Simulation summary

β-HfIN; r2SCAN+rVV10; formation energy -1.64 eV/atom
BF4Li (space group #152); r2SCAN; volume 12.2 Å³/atom; vs lab value: volume = 12.67 Å³/atom (200 K, diffraction)